Formula & Symmetry & Method & Remark & Result & observed \\
\hline
orthorhombic SrRuFeGe2 & F222 & LDA & - & net moment 0.37 μB/atom & - \\
BiTe2 & C2/m & r2SCAN & - & mean distance from the Bi site to its 5 nearest neighbours 3.123 Å & - \\
orthorhombic W2CuRh & Pmm2 & r2SCAN & - & energy of formation 0.11 eV/atom & - \\
rhombohedral Cs2Sn2O3 & R-3m & r2SCAN & - & energy of formation -1.56 eV/atom & - \\
TaRhCo & P63/mmc & PBEsol & without LO-TO splitting & top optical phonon 264 cm-1 & - \\
tetragonal TiPd2Zn & P4/mmm & PET-OMAD-S (machine-learned potential) & without LO-TO splitting & top optical phonon 263 cm-1 & - \\
tetragonal SrPbBr4 & P4/mmm & PBEsol & - & bulk modulus 34 GPa & - \\
tetragonal SnTiO3 & - & r2SCAN & - & calculated band gap 1.24 eV & SnTiO3 (R-3): band gap 1.82 eV (powder, diffuse reflectance) \\